optB88-vdW gives Co$_3$Sn$_2$S$_2$ (No. 166) a longitudinal velocity of sound of 4.95 km s⁻¹, a S-wave velocity V$_S$ of 2.77 km s⁻¹ and a Debye temperature of 364 K. r2SCAN-L gives orthorhombic chromium monoboride a spin moment per Cr atom of 0.00 μ_B. GGA-PBEsol predicts that alpha-nickel sulphide (No. 194) has an average volume per atom of 13 Å^3/atom. In experiments on it, the volume is 13.60 Å³/atom (diffraction). LAK gives rock-salt lanthanum monosulphide (No. 225) an aggregate shear modulus of 38.3 GPa, a tensile modulus (isotropic) of 98.9 GPa, an isotropic Poisson's ratio of 0.290, a C$_{11}$ of 180 GPa, a C$_{12}$ of 27.3 GPa and a C$_{13}$ of 27.3 GPa. r2SCAN+D3, Reuss's bound, as under hydrostatic pressure predicts that orthorhombic caesium lead bromide (No. 62) has a bulk modulus of 18 GPa. Measurements on it find a bulk modulus of 15 GPa (orange 3D perovskite, single crystal, high-pressure single-crystal XRD). GLLB-SC gives iseite (Mn$_2$Mo$_3$O$_8$) (lattice parameters and atomic positions from r2SCAN+U) a calculated bandgap energy of 2.5 eV. PET-MAD (a learned potential that was trained on r2SCAN), at its own relaxed structure and not DFT's gives cubic boron monophosphide an average volume per atom of 12 Å^3/atom. In experiments on BP (F-43m), the volume is 11.68 Å³/atom (diffraction). r2SCAN meta-GGA gives monoclinic MoO2 (P21/c) an energy of cohesion of 5.88 eV/atom. Experiment gives MoO2 (P21/c) a cohesive energy of 6.03 eV per atom (atomization enthalpy at 298 K, from measured heats, thermochemical cycle). r2SCAN meta-GGA gives Rb$_2$CuCl$_4$ (rubidium tetrachlorocuprate(II)) (No. 64) a C$_{33}$ of 29.0 GPa, a C$_{44}$ of 13.7 GPa and a C$_{66}$ of 5.2 GPa. BEEF-vdW predicts that YGa (No. 63) has a lattice constant a of 4.357 Å, a lattice parameter b of 10.939 Å and a c-axis length of 4.072 Å. Measurements on YGa (Cmcm) find a = 4.302, b = 10.86, c = 4.073 Å (diffraction, on the paper's own axes). r2SCAN+D3 gives NaI (sodium iodide) (No. 225) an average volume per atom of 33 Å^3/atom. When NaI (Fm-3m) is measured, the volume is 33.90 Å³/atom (diffraction). HSEsol predicts that Sr2YTaO6 (P21/c) has an average volume per atom of 14 Å^3/atom. Experiment gives it a volume of 14.04 Å³/atom (293 K, diffraction). GGA-PBE gives matlockite-type barium chlorofluoride (No. 129) a calculated smallest valence-to-conduction band separation at the same k-point of 5.44 eV. rVV10 predicts that Li$_2$In$_2$GeSe$_6$ (No. 9) has a formation energy of -0.7 eV/atom. r2SCAN, at 300 K with vibrations predicts that Ti2GeC MAX phase (P63/mmc) has an average volume per atom of 13 Å^3/atom. revTPSS gives spinel CdCr2S4 (Fd-3m) a lattice constant a of 10.270 Å. Measurements on CdCr2S4 (Fd-3m) find a = 10.21 Å (spinel). BEEF-vdW predicts that Pb2NbO2(SeO3)2Cl (P21) has an average volume per atom of 18 Å^3/atom. Experiment gives Pb2NbO2(SeO3)2Cl (P21) a volume of 16.40 Å³/atom (293 K, diffraction). HSEsol predicts that NaGe$_3$P$_3$ (No. 26) has an average volume per atom of 22 Å^3/atom. Measurements on it find a volume of 22.51 Å³/atom (93 K, diffraction). r2SCAN0 gives ScF$_3$ (scandium(III) fluoride) (No. 221) a calculated bandgap energy of 10.2 eV. revPBE+D3 predicts that orthorhombic bismuth sulphide has a lattice constant a of 10.999 Å, a lattice parameter b of 3.957 Å and a c-axis length of 10.863 Å. Experiment gives it a = 11.322 Å (powder X-ray diffraction, on the paper's own axes). r2SCANh gives SrIn$_2$As$_2$ (No. 194) a C$_{33}$ of 98.4 GPa, a C$_{44}$ of 32.3 GPa and a C$_{66}$ of 35.9 GPa. GGA-PBEsol gives cubic trisilver phosphate a lattice constant a of 5.977 Å. As measured, it has a = 6.01 Å (H2_1, diffraction). MS2 predicts that Cr$_2$(SO$_4$)$_3$ (chromic sulphate) (No. 148) has a calculated smallest valence-to-conduction band separation at the same k-point of 3.32 eV. HSEsol predicts that Cs$_2$SnP$_2$Se$_6$ (No. 14) has a calculated smallest valence-to-conduction band separation at the same k-point of 2.75 eV. When it is measured, the band gap is 2.06 eV (monoclinic). GGA-PBE gives Pb7O4(BO3)Br3 (C2/c) (remark: it relaxed far from the starting structure) an average volume per atom of 23 Å^3/atom. In experiments on it, the volume is 21.17 Å³/atom (293 K, diffraction). BLYP gives L21 Pd$_2$ZrAl a lattice constant a of 6.554 Å. As measured, it has a = 6.406 Å (polycrystal, powder XRD). r2SCAN meta-GGA gives HgF2 (Fm-3m) an energy of cohesion of 2.33 eV/atom. In experiments on it, the cohesive energy is 2.25 eV per atom (heats of formation). r2SCAN meta-GGA gives zinc-blende beryllium monosulfide (No. 216) an average volume per atom of 14 Å^3/atom. AM05 gives vulcanite CuTe (Pmmn) a lattice constant a of 3.190 Å, a lattice parameter b of 3.944 Å and a c-axis length of 7.577 Å. In experiments on CuTe (Pmmn), a = 3.155, b = 4.092, c = 6.956 Å (diffraction, on the paper's own axes). r2SCAN meta-GGA predicts that monazite-type strontium selenate has an energy of cohesion of 4.45 eV/atom. LAK gives Pb$_5$S$_2$I$_6$ (No. 12) a formation energy of -0.8 eV/atom. HISS gives ZnS$_2$ (zinc disulfide) (No. 205) (at the r2SCAN geometry) a calculated bandgap energy of 3.0 eV. As measured, it has a band gap of 2.7 eV.